Simulation summary

| Compound | Space group | Case | Theory | Remark | Result | observed |
|---|---|---|---|---|---|---|
| AuSn₂ | No. 225 | - | revPBE | - | DOS within ~0.2 eV of EF 0.502 states/eV per atom; ⟨vF⟩ 10.05 10⁵ m/s | - |
| CoAg(112̄0) surface | No. 166 | 5.4 Å film | DFT-PBE | - | work function Φ 4.23 eV | - |
| delta′-niobium nitride(101̄0) surface | - | 5.2 Å film | DFT-PBE | - | mean nearest-neighbor separation 2.131 Å; slab thickness between the outermost nuclei 3.779 Å; min. internuclear distance 2.115 Å | - |
| iron (Fe) | No. 225 | - | DFT-PBEsol | doubtful | unit-cell parameter a 3.402 Å; density ρ 9.419 g/cm3; mean nearest-neighbor separation 2.406 Å; min. internuclear distance 2.406 Å | Fe (Fm-3m): a = 3.577 Å (nanostructure); Fe (bcc, Im-3m): density 7.88 g/cm³ (298 K) |
| TaTiC₂ | No. 123 | neutral antisite Ta on the Ti sublattice (Ta_{Ti}), 32-atom cell | r2SCAN+rVV10 | - | DOS within ~0.4 eV of EF 0.285 states/eV per atom | - |
| MgSnGeO₅ | No. 38 | - | SevenNet-0 (machine-learned potential) | - | bulk modulus K 144 GPa | - |
| InBP2 | P3m1 | - | DFT-PBE | - | unit-cell parameter a 3.651 Å; lattice parameter c 6.352 Å; density ρ 4.247 g/cm3; mean nearest-neighbor separation 2.141 Å; min. internuclear distance 1.960 Å | - |
| SrMg₂N₂(112̄0) surface | No. 164 | 7.3 Å film | DFT-r2SCAN | - | electron affinity χ 2.41 eV | - |